monoclinic KTlO (space group C2/m), -0.8% uniaxial strain along [100]
functional: HSE12s
calculated energy band gap: 1.83 eV

monoclinic Ca₂IrZnO₆ (space group C2/m)
functional: HSE06
calculated energy band gap: 1.35 eV

trigonal YLuAl₂O₆ (space group P3̄m1), on the lattice of YLuSc2O6
functional: HSE06
calculated E_g (direct): 4.619 eV

P (space group R-3m), started as C2/m
functional: r2SCAN+D3(BJ)
mean density of states in a window of roughly ±0.2 eV centred on E_F: 0.124 states/eV per atom
energy relative to the R3̄m phase: 0.00 meV per atom

monoclinic InAl₅As₅Sb (space group Cm), +1.6% uniaxial strain along [010]
functional: HSE06
volume per atom: 24.9 Å³/atom

InGa3N4 (space group R3m)
functional: PBEsol
m_h* (harmonic average over directions): 0.309 mₑ

trigonal W₂Mo₂SeTe₇ (space group P3m1)
functional: r2SCANh
calculated E_g (direct): 0.992 eV

trigonal W₂Ta₂S₅Te₃ (space group P3m1)
functional: rev-vdW-DF2
calculated energy band gap: 0.00 eV

tetragonal TiNi₄Al₅ (space group P4/mmm), +2% biaxial strain in the (001) plane, other dimensions held
functional: LDA
mean density of states in a window of roughly ±0.2 eV centred on E_F: 0.519 states/eV per atom

cubic Mn₂FeAs (space group F4̄3m), +1% uniaxial strain along [111]
functional: PBEsol
mean density of states in a window of roughly ±0.2 eV centred on E_F: 0.780 states/eV per atom
⟨v_F⟩: 1.665 10⁵ m/s
electron spin polarization in an energy window around E_F: 96.84 %
largest atomic spin magnetic moment: 2.634 μB
E(ε) − E(0): 1.054 meV per atom
longitudinal stress in uniaxial tension (+) or compression (−): 3.061 GPa

hexagonal FePdNi (space group P6̄m2)
functional: AM05+SOC
net magnetization: 1.27 μB per atom

rhombohedral Ag₃CuBr₈ (space group R3̄m), at 2 GPa
functional: AM05
mean density of states in a window of roughly ±0.4 eV centred on E_F: 0.867 states/eV per atom

RuSi2 (space group P4/mmm)
functional: OFR2
calculated energy band gap: 0.00 eV

HfMoNb (space group P3m1)
functional: SCAN+rVV10
mean density of states in a window of roughly ±0.2 eV centred on E_F: 0.921 states/eV per atom
⟨v_F⟩: 4.268 10⁵ m/s
energy relative to the P4/nmm phase: 18.03 meV per atom

orthorhombic Y₂Cu₃RhB₄C₂ (space group C222)
functional: MACE-MPA-0 (machine-learned potential)
modulus of rigidity (Hill average): 66.36 GPa
E_VRH: 174.7 GPa
Poisson's ratio (Voigt–Reuss–Hill average): 0.316
polycrystalline longitudinal elastic wave velocity v_l: 6.191 km/s
aggregate shear-wave velocity V_S: 3.212 km/s
elastic-constant Debye temperature T_D: 473.0 K

orthorhombic NbMoSi (space group Pnma)
functional: PBEsol
calculated energy band gap: 0.00 eV

Nb2Ru5Ir (space group Pmmm)
functional: LDA
mean density of states in a window of roughly ±0.2 eV centred on E_F: 1.062 states/eV per atom

monoclinic ScWMo₄ (space group C2/m)
functional: PBEsol
mean density of states in a window of roughly ±0.2 eV centred on E_F: 0.648 states/eV per atom

TiMnO3 (space group R3c)
functional: r2SCAN
largest atomic spin magnetic moment: 4.431 μB
lab value: ordered moment = 3.9 μB (for Mn, at 2 K, by neutron diffraction)

tetragonal Sc₄Pt₃Zn (space group P4/mmm), +1.6% biaxial strain in the (001) plane, other dimensions held
functional: PBEsol
mean density of states in a window of roughly ±0.2 eV centred on E_F: 0.577 states/eV per atom
average in-plane normal stress (+ tensile, − compressive): 4.251 GPa

tetragonal FePt₂Ni (space group P4/mmm), -0.75% biaxial strain in the (001) plane
functional: WC
net magnetization: 1.19 μB per atom

monoclinic Au₆In₅ (space group C2/m)
functional: TM
remark: doubtful: it relaxed to a cell whose proportions differ from the given one's by over 8%
volume per atom: 20.1 Å³/atom

tetragonal Zr₂CrAg (space group P4/mmm)
functional: r2SCAN
unit cell dimension a: 3.223 Å
lattice parameter c: 7.145 Å
theoretical density: 7.658 g/cc
mean nearest-neighbour distance: 2.828 Å
distance from chromium to the closest atom in its first coordination shell: 2.753 Å
distance from Cr to its farthest first-shell neighbor: 2.753 Å

ScCsTe2O8 (space group P-3m1)
functional: SCAN
remark: doubtful: it includes the strain energy of another functional's geometry
formation enthalpy: -1.71 eV/atom